Formula  Symmetry  Functional  Result  lab value
hexagonal WC  P-6m2  DFT (LDA)  mass density 15.94 g/cm³; average nearest-neighbor distance ⟨d_NN⟩ 2.185 angstrom; unit-cell parameter a 2.891 angstrom; c-axis length 2.819 angstrom; mean distance d_avg of the 6 nearest atoms from the C site 2.185 angstrom  density = 15.8 g/cm³ (ceramic, sintered), a = 2.906, c = 2.839 Å (α, hexagonal)
stishovite (SiO2)  -  DFT (PBEsol)  mass density 4.228 g/cm³; average nearest-neighbor distance ⟨d_NN⟩ 1.768 angstrom; unit-cell parameter a 4.194 angstrom; c-axis length 2.683 angstrom; shortest Si nearest-neighbor distance 1.768 angstrom  density = 4.28 g/cm³ (stishovite, calculated from X-ray cell), a = 4.184, c = 2.668 Å (diffraction)